Simulation summary

* ClI (space group P2_1/c): revPBE (remark: it relaxed far from the starting structure) unit-cell edge length a 14.148 angstrom, unit-cell edge length b 7.143 angstrom, unit cell dimension c 12.063 angstrom, angle β between lattice vectors a and c 107.75 degrees
* HoAu2 (space group I4/mmm): BLYP unit-cell edge length a 3.829 angstrom, unit cell dimension c 9.151 angstrom [lab value: a = 3.677, c = 8.942 Å (diffraction)]
* rocksalt MgS: revTPSS unit-cell edge length a 5.214 angstrom [lab value: a = 5.19 Å (NaCl, 298 K)]
* CdEr2S4 spinel: HSE06+D3 unit-cell edge length a 11.022 angstrom [lab value: a = 11.118 Å (X-ray powder diffraction)]
* pyrite-type NiS2 (space group Pa-3): DFT (PBE) unit-cell edge length a 5.638 angstrom [lab value: a = 5.687 Å]
* D024 Pd3Zr: LAK unit-cell edge length a 5.759 angstrom, unit cell dimension c 9.470 angstrom [lab value: a = 5.612, c = 9.235 Å (DO24)]
* pyrochlore O7Ti2Y2: BEEF-vdW unit-cell edge length a 10.189 angstrom [lab value: a = 10.09 Å (pyrochlore, X-ray diffraction)]
* corundum-type O3Ti2 (space group R-3c): PBE+D3 unit-cell edge length a 5.068 angstrom, unit cell dimension c 13.881 angstrom [lab value: a = 5.157, c = 13.61 Å (corundum, 296 K, X-ray diffraction)]